Computed values

LDA run on CaMg2Bi2 [P-3m1, No. 164], -1.5% uniaxial strain along [0001] finished: volume = 28.2 Å³/atom [expt.: unstrained CaMg2Bi2 (P-3m1): volume = 29.57 Å³/atom (173 K, diffraction)]